{"compound": "TiSe3", "space_group": "P21/m", "system": "P substituting for Se (site 3 of 3), 1 in 24", "method": "r2SCAN+D3(BJ)", "lattice constant a [Å]": 5.293, "lattice constant b [Å]": 3.519, "lattice constant c [Å]": 9.256, "mean distance from the doped site to its 4 nearest neighbours [Å]": 2.659, "change in volume per atom [%]": -0.914}
{"compound": "NbSe4", "space_group": "C2/c", "system": "Bi substituting for Nb, 1 in 6", "method": "DFT-r2SCAN", "lattice constant a [Å]": 8.458, "lattice constant b [Å]": 8.459, "lattice constant c [Å]": 6.702, "mean distance from the doped site to its 8 nearest neighbours [Å]": 2.936, "change in volume per atom [%]": 4.796}
{"compound": "SrSnF6", "space_group": "P312", "method": "DFT-HSE06", "lattice constant a [Å]": 5.558, "lattice constant c [Å]": 5.290}
{"compound": "BaIn2O4", "space_group": "Fd-3m, #227", "method": "DFT-r2SCAN", "lattice constant a [Å]": 9.667}
{"compound": "MgAg2TeSe4", "space_group": "Imma, #74", "method": "DFT-r2SCAN", "lattice constant a [Å]": 7.929, "lattice constant b [Å]": 8.026, "lattice constant c [Å]": 11.28}
{"compound": "ZrTi3Zn8", "space_group": "P3m1, #156", "system": "Cu substituting for Zn (site 1 of 4), 1 in 24", "method": "DFT-r2SCAN", "lattice constant a [Å]": 5.069, "lattice constant c [Å]": 8.184, "mean distance from the doped site to its 6 nearest neighbours [Å]": 2.483, "change in volume per atom [%]": -0.418}
{"compound": "CsCu3O2", "space_group": "P-3m1, #164", "system": "Pt substituting for Cu, 5.56% Pt", "method": "DFT-r2SCAN", "lattice constant a [Å]": 5.109, "lattice constant c [Å]": 5.611, "mean distance from the doped site to its 2 nearest neighbours [Å]": 2.030, "change in volume per atom [%]": 0.464}
{"compound": "V8Pt", "space_group": "I4/mmm", "method": "DFT-r2SCAN", "lattice constant a [Å]": 8.894, "lattice constant c [Å]": 3.044, "density [g/cm³]": 8.310, "mean distance to the nearest neighbour [Å]": 2.553, "shortest distance between two atoms [Å]": 2.502}
{"compound": "Au2Cu3Al2", "system": "(001)-cut slab, about 13 Å thick (on the ordered crystal's own axes)", "method": "DFT-PBEsol", "lattice constant a [Å]": 3.508, "lattice constant b [Å]": 8.863, "mean distance to the nearest neighbour [Å]": 2.547, "height between the outermost atoms [Å]": 11.05}
{"compound": "Mg2HgZnTe4", "space_group": "P3m1, #156", "method": "DFT-r2SCAN", "lattice constant a [Å]": 4.523, "lattice constant c [Å]": 14.86}
{"compound": "In2Al3As2Sb3", "space_group": "Cm, #8", "system": "Se substituting for As (next to 1 Al and 3 In), 1 in 6", "method": "DFT-r2SCAN", "lattice constant a [Å]": 7.597, "lattice constant b [Å]": 4.370, "lattice constant c [Å]": 17.92, "mean distance from the doped site to its 4 nearest neighbours [Å]": 2.704, "change in volume per atom [%]": 1.476}
{"compound": "La5CuBi3", "space_group": "P6_3/mcm, #193", "method": "DFT-r2SCAN", "lattice constant a [Å]": 9.833, "lattice constant c [Å]": 6.758}
{"compound": "AuCoF6", "system": "Rh substituting for Co in a sheet, 1 in 4", "method": "DFT-HSE06", "lattice constant a [Å]": 4.812, "lattice constant b [Å]": 5.447, "height between the outermost atoms [Å]": 2.987, "mean distance from the doped site to its 2 nearest neighbours [Å]": 1.919, "change in area per atom [%]": -2.122}
{"compound": "epsilon-dititanium nitride", "space_group": "P4_2/mnm, #136", "system": "Ce substituting for Ti, 25% Ce", "method": "DFT-r2SCAN", "lattice constant a [Å]": 5.270, "lattice constant c [Å]": 3.109, "mean distance from the doped site to its 3 nearest neighbours [Å]": 2.521, "change in volume per atom [%]": 16.25}
{"compound": "Ba3SrTa2O9", "space_group": "P63/m", "method": "DFT-HSE06", "lattice constant a [Å]": 6.075, "lattice constant c [Å]": 15.52, "measured": "a = 6.078, c = 15.336 Å (diffraction)"}
{"compound": "Mn3Fe4Co", "space_group": "C2/m, #12", "method": "DFT-r2SCAN", "remark": "doubtful: the cell may not be fully relaxed", "lattice constant a [Å]": 8.110, "lattice constant b [Å]": 5.781, "lattice constant c [Å]": 5.683}
{"compound": "Be17Zr2", "space_group": "R-3m, #166", "method": "DFT-r2SCAN", "lattice constant a [Å]": 7.511, "lattice constant c [Å]": 10.97, "measured": "a = 7.548, c = 10.997 Å (Th2Zn17 type)"}
{"compound": "MgNi4Sb", "space_group": "F-43m, #216", "system": "Zn substituting for Mg, 1 in 4", "method": "DFT-r2SCAN", "lattice constant a [Å]": 6.791, "mean distance from the doped site to its 16 nearest neighbours [Å]": 2.832, "change in volume per atom [%]": -0.672}
{"compound": "CsPdF6", "space_group": "R-3m", "system": "Cu substituting for Pd, 1 in 8", "method": "DFT-r2SCAN", "lattice constant a [Å]": 7.926, "lattice constant c [Å]": 7.885, "mean distance from the doped site to its 6 nearest neighbours [Å]": 1.761, "change in volume per atom [%]": -0.176}
{"compound": "calcium zirconate (CaZrO3)", "space_group": "R-3, #148", "system": "N substituting for O, 1 in 18", "method": "DFT-r2SCAN", "lattice constant a [Å]": 5.592, "lattice constant c [Å]": 15.26, "mean distance from the doped site to its 4 nearest neighbours [Å]": 2.309, "change in volume per atom [%]": 0.812}
{"compound": "Mg5Ag2Zn", "space_group": "Pbam", "system": "Cu substituting for Zn, 1 in 4", "method": "DFT-r2SCAN", "lattice constant a [Å]": 5.856, "lattice constant b [Å]": 11.16, "lattice constant c [Å]": 4.582, "mean distance from the doped site to its 8 nearest neighbours [Å]": 2.749, "change in volume per atom [%]": -0.700}
{"compound": "Cd4Se3Te", "space_group": "Amm2, #38", "method": "DFT-r2SCAN", "lattice constant a [Å]": 4.419, "lattice constant b [Å]": 8.832, "lattice constant c [Å]": 12.46}
{"compound": "indium sulfide (In2S3)", "space_group": "I4_1md, #109", "system": "Br substituting for S (2-fold site), 1 in 18", "method": "DFT-r2SCAN", "lattice constant a [Å]": 7.281, "lattice constant c [Å]": 11.63, "mean distance from the doped site to its 2 nearest neighbours [Å]": 2.800, "change in volume per atom [%]": 0.180}
{"compound": "americium(II) iodide (AmI2)", "space_group": "P2_1/c, #14", "system": "Br substituting for I (3-fold site), 1 in 16", "method": "DFT-PBEsol", "lattice constant a [Å]": 7.236, "lattice constant b [Å]": 8.019, "lattice constant c [Å]": 7.684, "mean distance from the doped site to its 3 nearest neighbours [Å]": 3.040, "change in volume per atom [%]": -0.602}
{"compound": "Zn5SeTe4", "space_group": "Cm, #8", "method": "DFT-r2SCAN", "lattice constant a [Å]": 14.12, "lattice constant b [Å]": 4.267, "lattice constant c [Å]": 10.43, "density [g/cm³]": 5.571, "mean distance to the nearest neighbour [Å]": 2.573, "β of the conventional cell [°]": 119.6}
{"compound": "Zn8S3Te5", "space_group": "Pm, #6", "system": "Cu substituting for Zn (site 6 of 8), 1 in 16", "method": "DFT-r2SCAN", "lattice constant a [Å]": 9.848, "lattice constant b [Å]": 4.081, "lattice constant c [Å]": 9.864, "mean distance from the doped site to its 4 nearest neighbours [Å]": 2.479, "change in volume per atom [%]": -1.138}
{"compound": "rock-salt tin telluride", "system": "Cl substituting for Te, 1 in 16", "method": "DFT-r2SCAN", "lattice constant a [Å]": 6.365, "mean distance from the doped site to its 6 nearest neighbours [Å]": 3.209, "change in volume per atom [%]": -0.241}
{"compound": "In4P3As", "space_group": "I2_12_12_1, #24", "method": "DFT-r2SCAN", "lattice constant a [Å]": 5.960, "lattice constant b [Å]": 5.961, "lattice constant c [Å]": 23.79}
{"compound": "Sr2Rh4InAs3", "space_group": "C222, #21", "method": "DFT-r2SCAN", "lattice constant a [Å]": 6.035, "lattice constant b [Å]": 6.043, "lattice constant c [Å]": 10.58}
{"compound": "LaIrGe", "space_group": "P6_3/mmc, #194", "method": "DFT-r2SCAN", "lattice constant a [Å]": 4.256, "lattice constant c [Å]": 8.613}
{"compound": "HfCuSi2", "space_group": "P4/nmm, #129", "method": "DFT-r2SCAN", "lattice constant a [Å]": 3.663, "lattice constant c [Å]": 8.976, "density [g/cm³]": 8.224, "mean distance to the nearest neighbour [Å]": 2.523, "shortest distance between two atoms [Å]": 2.388, "measured": "a = 3.732, c = 8.99 Å (AsCuSiZr type, X-ray diffraction)"}
{"compound": "β-bismuth tantalate", "system": "Mg substituting for Bi (site 1 of 2), 1 in 4", "method": "DFT-HSE06", "lattice constant a [Å]": 5.384, "lattice constant b [Å]": 7.674, "lattice constant c [Å]": 7.618, "mean distance from the doped site to its 7 nearest neighbours [Å]": 2.347, "change in volume per atom [%]": -5.784}